Q: What does PET-OMat-S (machine-learned potential) give for TaAu (P4/nmm, #129)?
A: The volume is 17.9 Å³/atom.

Task: estimate the r2SCAN+rVV10 result for ordered LaCoGe0.5Si0.5 (P4mm, #99).
Answer: volume 20.0 Å³/atom

Task: estimate the r²SCAN result for Ti4MoWAl6 (C2/m) (+1.6% uniaxial strain along [010]).
Answer: volume 15.7 Å³/atom

Task: estimate the PET-MAD-S 1.6 (machine-learned potential) result for ordered Cd0.2Hg0.4Zn0.4S (R3m, #160).
Answer: volume 23.2 Å³/atom

Q: What does r2SCAN+SOC give for ordered PbGe0.25Sn0.75 (Amm2, #38) (-0.8% biaxial strain in the (010) plane)?
A: The volume is 36.5 Å³/atom.

Task: estimate the LDA result for hcp Sr (P63/mmc).
Answer: volume 48.8 Å³/atom
As measured, Sr (Fm-3m) has a volume of 56.32 Å³/atom (diffraction).

Q: What does r2SCAN+rVV10 give for TiTaC2 (R3m, #160)?
A: The volume is 10.9 Å³/atom.

Task: estimate the MS0 result for TaRu3Al2 (P4/mmm, #123).
Answer: volume 14.1 Å³/atom